NaCu3F7 (C2/c): calculated and measured properties

Volume
- calculated, r²SCAN: 11.86 Å³/atom
- calculated, r2SCAN+U: 11.84 Å³/atom
- calculated, r2SCAN+U+rVV10: 11.64 Å³/atom
- calculated, PET-OMat-S (machine-learned potential): 12.54 Å³/atom
- expt.: 12.06 Å³/atom (diffraction)